Calculated properties

Q: What does EAM (force field) give for PtTi4Al5 (P4/m) (+2.4% uniaxial strain along [001]) (remark: doubtful: it relaxed to a cell whose proportions differ from the given one's by over 8%)?
A: The total energy per atom referenced to zero strain is 1.907 meV per atom and the uniaxial stress σ (positive in tension) is 1.313 GPa.

Q: What does DFT (PBEsol) give for ordered Mg0.5Cd0.5Te (P-4m2)?
A: The volume is 33.8 Å³ per atom.

Q: What does hybrid DFT (HSE06) give for Sr3NiN2O (P4/mmm)?
A: The magnetic moment is 0.00 μ_B/atom.

Task: estimate the GW (G0W0@r2SCAN) result for Pb2SnS3 (Pmmn) (+1% biaxial strain in the (001) plane).
Answer: calculated Eg 1.24 eV

Q: What does PET-MAD-S 1.6+D3(BJ) (machine-learned potential) give for Mg2SnS4 (I-42m) (remark: without LO-TO splitting)?
A: The highest Γ-point phonon frequency is 357 1/cm.
In experiments on Mg2SnS4 (Pnma), the highest zone-centre phonon is 400 cm⁻¹ (Raman).

Task: estimate the hybrid DFT (HSE06) result for Zn2Cd2SSe2Te (Amm2).
Answer: calculated minimum vertical band gap 1.346 eV and directionally averaged hole effective mass (harmonic mean) 0.274 mₑ

Task: estimate the DFT (r2SCAN) result for ordered InAs0.5Sb0.5 (P-4m2).
Answer: ρ 5.565 g cm⁻³ and average nearest-neighbour interatomic distance 2.715 Å

Task: estimate the DFT (r2SCAN) result for CaCdOS (P63mc).
Answer: directionally averaged hole effective mass (harmonic mean) 0.569 mₑ